Calculated properties

| compound | symmetry | system | functional | remark | result | experiment |
|---|---|---|---|---|---|---|
| B11 ZrAg | P4/nmm | - | GGA-PBEsol | - | volume 19.4 Å³/atom | volume = 19.85 Å³/atom (diffraction) |
| ordered Cd0.75Hg0.25S | No. 215 | - | Stillinger-Weber (force field) | - | longitudinal speed of sound in a polycrystal 4.491 km/s; transverse speed of sound in a polycrystal 2.576 km/s; elastic Debye temperature 291.7 K | - |
| Au3Ag5 | No. 6 | uniaxial [100] strain of +1% | SevenNet-l3i5 (machine-learned potential) | - | energy relative to the unstrained cell 0.345 meV/atom; uniaxial stress, positive in tension 0.607 GPa | - |
| CrSe | No. 194 | - | PET-OMat-S (machine-learned potential) | - | volume 19.6 Å³/atom | volume = 17.97 Å³/atom (diffraction) |
| BiSbTe3 | No. 5 | - | SevenNet-l3i5 (machine-learned potential) | doubtful: it relaxed to a cell whose proportions differ from the given one's by over 8% | shear modulus (Hill average) 3.90 GPa; Young's modulus (Hill average) 10.48 GPa; Poisson's ratio (Hill average) 0.343; longitudinal speed of sound in a polycrystal 1.598 km/s; transverse speed of sound in a polycrystal 0.781 km/s; elastic Debye temperature 78.36 K | - |
| GeSi9C2 | P3m1 | +2.25% biaxial strain in the (0001) plane | GGA-PBE | - | lattice constant a 3.731 Å; lattice constant c 18.17 Å; density 2.649 g/cm³; mean distance to the nearest neighbour 2.184 Å; shortest distance from Ge to its first shell of neighbours 2.353 Å; longest distance from Ge to its first shell of neighbours 2.414 Å | - |
| LaPb2NbO6 | No. 25 | - | GGA-PBE | - | computed band gap 1.92 eV | - |
| ThB12 | No. 225 | biaxially strained by +2.4% in the (111) plane, cell otherwise fixed | GGA-PBEsol | - | density of states within about 0.4 eV of the Fermi level 0.134 states/eV per atom; energy relative to the unstrained cell 17.93 meV/atom; mean in-plane stress, positive in tension 13.80 GPa | - |